Computed values

Pd2 Se3 Te1 (space group #4), neutral missing Pd atom (next to 4 Se), 24-atom cell, from the pure elements | DFT-PBE | formation energy: 1.9 eV
Al1 Ga1 In2 P4 (space group #25), neutral Ga self-interstitial, 32-atom cell, from the pure elements | PET-OMat-S (machine-learned potential) | formation energy: 2.4 eV
Si2 Ti1, thin (001)-oriented layer, about 7 Å thick, with Ni for the outermost Si | DFT-PBE | work function: 3.9 eV
CsBa3 (space group Fm-3m) | DFT-PBEsol | volumetric mass density: 3.486 g/cm^3 | ⟨dNN⟩: 4.384 Å | length of lattice vector a: 10.12 Å | mean Ba–neighbor distance (8 nearest neighbors): 4.384 Å | mean Cs–neighbor distance (8 nearest neighbors): 4.384 Å
gamma-GaSe | HSE06@PBE | calculated widest gap in the density of states around EF: 1.496 eV | calculated energy gap between occupied and unoccupied states: 1.496 eV; vs measured: band gap 2.1 eV (Photoluminescence)
BaMnGe (space group P4/nmm) | DFT (LDA) (remark: doubtful: this method may have relaxed the cell to another structure than the given one) | electronic density of states near the Fermi level (within about 0.2 eV): 0.881 states/eV per atom | spin polarization near the Fermi level: -29.19 % | maximum local spin moment: 2.103 Bohr magnetons; vs measured: ordered moment 3.7 μB (for Mn, by neutron diffraction)
Pb4SSeTe2 (space group Fmmm) | DFT-PBE | length of lattice vector a: 8.933 Å | b: 12.74 Å | unit-cell edge length c: 17.97 Å
C2 In1 V1 (space group #156) | SevenNet-l3i5 (machine-learned potential) | C44: 32.88 GPa